CuPdV (space group P4/nmm) | DFT (r2SCAN) | V/N: 13.3 Å³/atom
BeBr3Cs (space group C2/m) | r2SCAN+rVV10 | V/N: 31.8 Å³/atom
Cl7Ge2Li3 (space group Cmc21) | DFT (r2SCAN) | V/N: 22.5 Å³/atom
cotunnite-type O2Th | DFT (r2SCAN) | V/N: 13.7 Å³/atom [lab value: O2Th (Fm-3m): volume 14.57 Å³/atom (diffraction)]
FePdBr7 (space group Pc) | r2SCAN+U+rVV10 | V/N: 30.7 Å³/atom
O6TeThTl2 (space group Fm-3m) | DFT (r2SCAN) | V/N: 15.4 Å³/atom
GePt2 (space group Pnma) | DFT (r2SCAN) | V/N: 15.7 Å³/atom
Sc2Mg3Pd4 (space group P-3m1) | DFT (r2SCAN) | V/N: 17.3 Å³/atom
Cu3MnPd2 (space group Fddd) | DFT (r2SCAN) | V/N: 13.2 Å³/atom
AsBiCs4Na2 (space group P-6m2) | r2SCAN+rVV10 | V/N: 42.6 Å³/atom
Sc2FeCu (space group Fm-3m) | DFT (r2SCAN) | V/N: 16.4 Å³/atom
InMg6Zn (space group P-6m2) | DFT (r2SCAN) | V/N: 21.0 Å³/atom
InLaZn (space group P63mc) | DFT (r2SCAN) | V/N: 25.8 Å³/atom
Cu2MgV2O8 (space group C2/m) | DFT (r2SCAN) | V/N: 11.2 Å³/atom [lab value: Cu2MgV2O8 (P21/c): volume 11.92 Å³/atom (diffraction)]
Cl2Yb (space group Pbca) | DFT (r2SCAN) | V/N: 24.8 Å³/atom [lab value: volume 25.61 Å³/atom (diffraction)]
La5Ni2Si (space group I4/mcm) | DFT (r2SCAN) | V/N: 26.4 Å³/atom
BiCa5Rh2 (space group I4/mcm) | DFT (r2SCAN) | V/N: 27.6 Å³/atom
CrIr6Rh3 (space group P21/m) | DFT (r2SCAN) | V/N: 13.9 Å³/atom
Ce2O9P2 (space group Cmce) | DFT (r2SCAN) | V/N: 15.6 Å³/atom
ordered BaSn2.5Ge0.5 (space group I4mm) | DFT (r2SCAN) | V/N: 32.6 Å³/atom
ScPuF6 (space group Fm-3m) | r2SCAN+U | V/N: 20.1 Å³/atom
Ca2S3Y (space group Immm) | DFT (r2SCAN) | V/N: 22.2 Å³/atom
HfTa2Sn (space group P21/m) | DFT (r2SCAN) | V/N: 20.1 Å³/atom
Ba3Bi6In2Sn (space group P-3m1) | r2SCAN+rVV10 | V/N: 36.5 Å³/atom